PW91 run on scandium lead tantalum oxide (ScPb2TaO6) (space group Pmm2), Bi_{Pb} defect, sublattice concentration 1/8 (remark: doubtful: it includes the strain energy of another functional's geometry) finished: ΔE_sub = 1.65 eV
DFT-PBEsol run on intermetallic NbV (space group Pm-3m) finished: electronic DOS in a window of about ±0.4 eV centered on the Fermi energy = 1.549 states/eV per atom, modulus of rigidity (Hill average) = 19.86 GPa, Hill-averaged Young's modulus = 57.54 GPa, largest normal-mode wavenumber at the simulation cell's Brillouin-zone center = 245.8 cm-1, polarization-averaged intraband plasma energy = 8.474 eV, direction-averaged ρλ = 3.592 10⁻¹⁶ Ω m² [experiment: NbV (alloy, Im-3m): shear modulus 39.7 GPa (Hill average of constants from in-situ neutron diffraction), Young's modulus 109.7 GPa (Hill average of constants from in-situ neutron diffraction)]
PBE+D3 run on InSe (indium monoselenide) (space group R3m), 2D form, 1L nanosheet finished: CBM depth below vacuum = 4.32 eV [experiment: InSe (layered, R3m): electron affinity 4.45 eV (few layers)]
DFT-PBEsol run on Zn3STe2 (space group P3m1), (11-20) surface, 6.2 Å film finished: mean NN distance = 2.433 Å, film thickness measured between the outermost atomic centers = 4.717 Å, minimum interatomic distance = 2.255 Å
PET-OMAD-S (machine-learned potential) run on indium gallium arsenide (In2GaAs3) (space group I-4m2), V_{As} (q = 0) defect (next to 4 In), supercell size: 30 atoms, reference: pure elements finished: formation energy = 1.96 eV
DFT-PBE run on intermetallic TaW (010) surface (space group Cmmm), 6.9 Å thick film finished: work function = 4.81 eV
revTPSS run on 2H-tungsten ditelluride (space group P63/mmc), 2D form, layer count 3 finished: orientationally averaged effective hole mass (harmonic average) = 0.415 m_0
DFT-PBE run on thallium indium phosphide (TlInP2) (space group R3m) finished: lowest zone-center optical phonon frequency (negative if imaginary) = 43.15 cm-1
DFT-r2SCAN run on Ti2InC (space group P63/mmc) finished: electronic DOS in a window of about ±0.4 eV centered on the Fermi energy = 0.340 states/eV per atom
PET-OMat-S+D3(BJ) (machine-learned potential) run on TaCu3TeSe3 (space group R3m) finished: modulus of rigidity (Hill average) = 23.68 GPa, Hill-averaged Young's modulus = 58.71 GPa, largest normal-mode wavenumber at the simulation cell's Brillouin-zone center = 269.8 cm-1, Cu3TaTe4–Cu3TaSe4 mixing energy (P-43m endmembers as reference) = -2.072 meV/atom
SCAN run on Ru2Al3 (space group I4/mmm), Zn substituting for Al (next to 6 Al and 8 Ru), 1 in 15 (remark: doubtful: it includes the strain energy of another functional's geometry) finished: ΔE_sub = 1.78 eV
DFT-PBEsol run on In3P2Sb (100) surface (space group I-4m2), 8.6 Å thick film finished: CBM depth below vacuum = 4.03 eV
DFT-PBE run on ordered Cs0.5Na0.5Au (110) surface (space group P4/mmm), 5.6 Å thick film finished: CBM depth below vacuum = 2.78 eV
revPBE run on Mg3SSeTe (space group P3m1), Sb_{Mg} defect (next to 1 S and 3 Se), sublattice concentration 1/12 (remark: doubtful: it includes the strain energy of another functional's geometry) finished: ΔE_sub = 3.66 eV
DFT (LDA) run on sodium lithium manganese chloride (Na2Li4MnCl8) (space group I4/mmm) finished: mean atomic volume = 18.6 Å³/atom
DFT (LDA) run on MgPb3O4 (space group I4mm), sheet, 2 layers finished: calculated band gap = 2.45 eV